Fe1 Ni1 (P4mm, #99); DFT-PBE; DOS near EF (about ±0.2 eV): 0.745 states/eV per atom; degree of spin polarisation around EF: -47.77 %; largest single-site spin moment (m_max): 2.650 Bohr magnetons; vs experiment: Fe1 Ni1 (alloy, Fm-3m): ordered moment 2.6 μB (for Fe, neutron diffuse scattering)
Hf1 Mo1 Se3 Te1 (P3m1, #156); DFT (LDA); DOS near EF (about ±0.2 eV): 0.412 states/eV per atom
ordered PdSi0.25Ge0.75 (I4mm, #107), -2.4% [100] uniaxial strain, lateral dimensions fixed; DFT-PBE; DOS near EF (about ±0.2 eV): 0.264 states/eV per atom; strain energy: 7.011 meV atom⁻¹; uniaxial stress (+ tensile, − compressive): -6.109 GPa
ordered Ta0.5Nb0.5C (Pmm2, #25); DFT (LDA); DOS near EF (about ±0.2 eV): 0.806 states/eV per atom; average vF: 3.558 10⁵ m/s
Mo1 O6 Re1, ultrathin sheet, lattice fixed to that of WMoO6; DFT-PBE; DOS near EF (about ±0.2 eV): 0.196 states/eV per atom
Li4MoO4 (I4/m); DFT (LDA); DOS near EF (about ±0.2 eV): 0.340 states/eV per atom; degree of spin polarisation around EF: 43.37 %
Si2GeSn (P3m1); DFT-PBE; DOS near EF (about ±0.2 eV): 0.222 states/eV per atom
ordered Ta0.5Nb0.5P (P3m1, #156); DFT-PBE (remark: doubtful); DOS near EF (about ±0.2 eV): 0.412 states/eV per atom
Pt3TeSe5 (P3m1); vdW-DF-cx (remark: doubtful: the average over energy may be far from the value at the Fermi level itself, and can even change the other way); DOS near EF (about ±0.2 eV): 0.293 states/eV per atom
Au1 In2 Sb2 (P-1, #2); DFT (LDA); DOS near EF (about ±0.2 eV): 0.402 states/eV per atom
Hf1 N5 Nb2 Ta2 (I4mm, #107), biaxially strained by -0.75% in the (001) plane; DFT (r2SCAN) (remark: doubtful); DOS near EF (about ±0.2 eV): 0.321 states/eV per atom
Au1 In1 Sn3 (Cc, #9), biaxially strained by +1% in the (100) plane; revPBE; DOS near EF (about ±0.2 eV): 0.448 states/eV per atom; direction-averaged in-plane stress σip (positive for tension): 0.636 GPa